Calculated properties

| Formula | Symmetry | Method | Remark | E_form [eV/atom] | expt. |
|---|---|---|---|---|---|
| Ni7Al2Ge2 | No. 187 | PBE | doubtful: it includes the strain energy of another functional's geometry | -0.33 | - |
| Al5Sb4As | I-4 | PBE | - | -0.22 | - |
| TiSi5C5Sn | No. 156 | PBE | doubtful: it includes the strain energy of another functional's geometry | -0.04 | - |
| TiSi3O8 | No. 143 | PBEsol | - | -2.81 | - |
| IrWO5 | Amm2 | vdW-DF | - | -1.54 | - |
| TiMoCo2 | No. 225 | r2SCAN | doubtful: it includes the strain energy of another functional's geometry | -0.16 | - |
| MoReS2Se2 | P3m1 | rev-vdW-DF2 | doubtful: it includes the strain energy of another functional's geometry | -0.54 | - |
| Ag5In3Bi4 | No. 25 | r2SCAN | doubtful: it includes the strain energy of another functional's geometry | 0.11 | - |
| ZrNi4P2 | No. 136 | PBE | - | -0.82 | - |
| RuCoPdSi6 | Imm2 | LDA | doubtful: it includes the strain energy of another functional's geometry | -0.43 | - |
| Ga2Al3P3As2 | No. 44 | rSCAN | doubtful: it includes the strain energy of another functional's geometry | -0.61 | - |
| ordered Hf0.5Zr0.5O2 | No. 115 | r2SCAN | doubtful: it includes the strain energy of another functional's geometry | -3.83 | - |
| CuSbS2 (copper antimony disulfide) | No. 160 | r2SCAN | - | -0.05 | CuSbS2 (Pnma): formation enthalpy = -126.9 kJ/mol (powder, 298 K, EMF with a Cu+ solid electrolyte) |
| 4H-silicon carbide | - | PBE+D3 | doubtful: it includes the strain energy of another functional's geometry | -0.38 | formation enthalpy = -66.6 kJ/mol (4H) |
| Mg3ZnO4 | P4/mmm | MACE-MPA-0 (machine-learned potential) | - | -2.48 | - |
| HgMg3S2Te2 | No. 156 | PBEsol | - | -0.78 | - |